Computed values

Formula, Symmetry, System, Theory, Volume [Å³/atom], experimental value
SnGe7SSe7, Pm, +1.5% uniaxial strain along [001], rVV10, 25, -
MgNb2O6, P42/mnm, -1% biaxial strain in the (001) plane, PBEsol, 11, unstrained MgNb2O6 (Pbcn): volume = 11.31 Å³/atom (diffraction)
BiSbSe2Te, R3m, -, PBEsol+D3(BJ), 27, -
NaBr, P63/mmc, started as P-62m, PBE, 28, "NaBr (Fm-3m): volume = 26.65 Å³/atom (305 K, diffraction)"
TiSnS3Se, P3m1, -, PBE+D3(BJ), 21, -
Fe2B2O5, P-1, -, PBE+U, 10, -
NbP, I4_1md, +1% biaxial strain in the (100) plane, PET-MAD-S 1.6 (machine-learned potential), 16, -
ErCo3Ga2, P6/mmm, -, PBE, 15, -
Ca2LaNbO6, P4/mmm, -, MACE-MPA-0 (machine-learned potential), 16, -
NbReSTe3, P3m1, -, r²SCAN+rVV10, 24, -
MnVAsBi, P3m1, -, SevenNet-l3i5 (machine-learned potential), 20, -
SrCaTi2O6, P4mm, -, PBEsol, 12, -
4H-Cu, P63/mmc, +1.5% uniaxial strain along [11-20], GFN1-xTB (tight binding), 14, unstrained Cu (Fm-3m): volume = 11.60 Å³/atom (diffraction)
NiSi, Fm-3m, -, PBEsol, 13, NiSi (Pnma): volume = 12.09 Å³/atom (diffraction)
CoTe, P6_3/mmc, -, SevenNet-0 (machine-learned potential), 18, -
EuHo2S4, Pnma, -, PBE+U, 24, -